Simulation summary

| crystal | space group | case | theory | remark | result | experimental value |
|---|---|---|---|---|---|---|
| yttrium nickel boride Y3Ni7B2 | P6_3/mmc | - | r²SCAN | - | lattice parameter a 5.061 Å; cell parameter along the c axis 14.191 Å | a = 5.128, c = 14.343 Å (298 K) |
| BaSi | Cmcm | axes c < a < b | GGA-PBEsol | - | lattice parameter a 4.945 Å; cell parameter along the b axis 11.936 Å; cell parameter along the c axis 4.072 Å | a = 5.028, b = 11.929, c = 4.131 Å (diffraction, on the paper's own axes) |
| wurtzite GaN with Y on 16.7% of the cation sites | - | (0001) film at -2% biaxial strain, one quasi-random Ga40Y8N48 cell | r²SCAN | not checked against measurements | lattice parameter a 3.226 Å; cell parameter c 5.341 Å | - |
| AlN (wurtzite), Zn content 25% and Ti content 25% of cation sites | - | stress-free, one quasi-random Al24Zn12Ti12N48 cell | GGA-PBEsol | not checked against measurements | lattice parameter a 3.193 Å; cell parameter c 5.059 Å | - |
| Zn/Si co-doped zinc-blende GaN (8.33% Zn and 8.33% Si, as fractions of cation sites) | - | stress-free, one quasi-random Ga40Zn4Si4N48 cell | r²SCAN | not checked against measurements | lattice parameter a 4.477 Å | - |
| Al,Y-codoped polar orthorhombic (Pca2_1) HfO2 with Al on 6.25% and Y on 6.25% of the cation sites and compensating vacancies on 3.12% of the O sites | - | stress-free, one quasi-random Hf28Al2Y2O62 cell | r²SCAN | not checked against measurements; the polar phase is strongly distorted | lattice parameter a 5.220 Å; cell parameter b 5.061 Å; cell parameter c 5.065 Å | - |
| rock-salt GaN co-doped with 4.17 at.% Ca and 2.08 at.% Nb (cation basis) | - | stress-free, one quasi-random Ga45Ca2NbN48 cell | GGA-PBEsol | not checked against measurements | lattice parameter a 4.257 Å | - |
| layered hexagonal (held flat) AlN with Zn on 8.33% of the cation sites and V on 4.17% of the cation sites | - | stress-free, one quasi-random Al42Zn4V2N48 cell | r²SCAN | not checked against measurements | lattice parameter a 3.302 Å; cell parameter c 4.199 Å | - |
| B-doped wurtzite AlN with B on 8.33% of cation sites | - | (0001) film at +3% biaxial strain, one quasi-random Al44B4N48 cell | r2SCAN+rVV10 | not checked against measurements | lattice parameter a 3.153 Å; cell parameter c 4.816 Å | - |
| Al:HfO2 (polar Pca2_1, 12.5% cation substitution, dopants clustered on adjacent sites, compensating vacancies on 3.12% of O sites) | - | stress-free, Hf28Al4O62 cell | r2SCAN+rVV10 | not checked against measurements | lattice parameter a 5.229 Å; cell parameter b 4.973 Å; cell parameter c 5.023 Å | - |
| polar orthorhombic (Pca21) ZrO2 with Ba on 3.12% of the cation sites and compensating vacancies on 1.56% of the O sites | - | (111) film at -2% biaxial strain, one quasi-random Zr31BaO63 cell | LDA | not checked against measurements | lattice parameter a 5.189 Å; cell parameter b 4.981 Å; cell parameter c 5.016 Å | - |
| polar orthorhombic (Pca21) HfO2 with N on 3.12% of the anion sites and compensating vacancies on 1.56% of the O sites | - | stress-free, Hf32O61N2 cell | r²SCAN | not checked against measurements | lattice parameter a 5.242 Å; cell parameter b 5.032 Å; cell parameter c 5.077 Å | - |
| wurtzite AlN with Lu on 8.33% of the cation sites | - | (0001) film at -3% biaxial strain, one quasi-random Al44Lu4N48 cell | r2SCAN+rVV10 | not checked against measurements | lattice parameter a 3.062 Å; cell parameter c 5.111 Å | - |
| superlattice built from repeated rutile TiO2/GeO2 (100) bilayers | - | 2 and 1 cation planes in turn, stress-free, space group Pnnm, the ideal rutile cell's axes | GGA-PBEsol | not checked against measurements | lattice parameter a 4.551 Å; unit-cell edge length b 4.549 Å; unit-cell edge length c 2.914 Å; unit-cell volume per formula unit (V/Z) 30.16 Å³ | - |
| K | Fm-3m | - | GGA-PBEsol | - | lattice parameter a 6.577 Å | - |
| perovskite (SrTiO3)_4 cell with 1 O missing and Zn occupying 1 of the Ti positions | - | lowest arrangement found, stress-free, space group Cm, pseudocubic axes a ≤ b ≤ c | GGA-PBEsol | not checked against measurements | lattice parameter a 3.892 Å; unit-cell edge length b 3.917 Å; unit-cell edge length c 3.942 Å; unit-cell volume per formula unit (V/Z) 60.10 Å³; average bond angle at the anions bridging octahedra 166.2 degrees; maximum deviation of the cell angles from 90° 0.7 degrees | - |
| Hf-Mo compound HfMo2 | Fd-3m | - | RPBE | - | lattice parameter a 7.6147 Å | a = 7.577 Å (diffraction) |
| wurtzite Al0.75Sc0.25N with Ca on 8.33% of the cation sites and Hf on 8.33% of the cation sites | - | stress-free, one quasi-random Al28Sc12Hf4Ca4N48 cell | LDA | not checked against measurements | lattice parameter a 3.318 Å; cell parameter c 4.926 Å | - |
| Mg-alloyed CaTiO3 perovskite with 1 Mg on the Ca sublattice per 8 formula units | - | stress-free, space group Pm, pseudocubic axes a ≤ b ≤ c | r2SCAN+rVV10 | not checked against measurements | lattice parameter a 3.785 Å; unit-cell edge length b 3.795 Å; unit-cell edge length c 3.806 Å; unit-cell volume per formula unit (V/Z) 54.67 Å³; average bond angle at the anions bridging octahedra 151.8 degrees; maximum deviation of the cell angles from 90° 1.1 degrees | - |
| wurtzite-structure AlN | - | (0001) film at -1% biaxial strain | r²SCAN | not checked against measurements | lattice parameter a 3.076 Å; cell parameter c 5.006 Å | - |
| AlN (wurtzite), Sr content 12.5% and Zr content 12.5% of cation sites | - | stress-free, one quasi-random Al36Sr6Zr6N48 cell | r2SCAN+rVV10 | not checked against measurements | lattice parameter a 3.277 Å; cell parameter c 5.166 Å | - |
| wurtzite Al0.75Sc0.25N with silicon substituted on 6.25% of cation sites and a compensating cation-vacancy concentration of 2.08% of cation sites | - | stress-free, one quasi-random Al32Sc12Si3N48 cell | r2SCAN+rVV10 | not checked against measurements | lattice parameter a 3.212 Å; cell parameter c 4.992 Å | - |
| Gd-doped wurtzite Al0.67Sc0.33N with Gd on 12.5% of cation sites | - | stress-free, one quasi-random Al26Sc16Gd6N48 cell | r²SCAN | not checked against measurements | lattice parameter a 3.370 Å; cell parameter c 5.062 Å | - |
| polar Pca2₁ phase of Hf0.5Zr0.5O2 with 6.25 cat.% Sc and compensating vacancies on 1.56% of O sites | - | (001) film at +1% biaxial strain, one quasi-random Hf15Zr15Sc2O63 cell | r2SCAN+rVV10 | not checked against measurements | lattice parameter a 5.293 Å; cell parameter b 5.090 Å; cell parameter c 5.044 Å | - |